Calculations on CdS (cadmium sulfide) (P3_121) with PET-MAD-S 1.6 (machine-learned potential) yield a volume of 22.2 Å³ per atom. Measurements on CdS (F-43m) find a volume of 24.81 Å³/atom (diffraction).
With MS-PBEl, we obtain for SbB4N5 (I-4) a volume of 7.8 Å³ per atom.
Calculations on CH7Ga3O (P-1) with rVV10 yield a volume of 14.5 Å³ per atom.
Calculations on NiZn2Cu4 (R3m) with DFT-r2SCAN yield a volume of 11.9 Å³ per atom.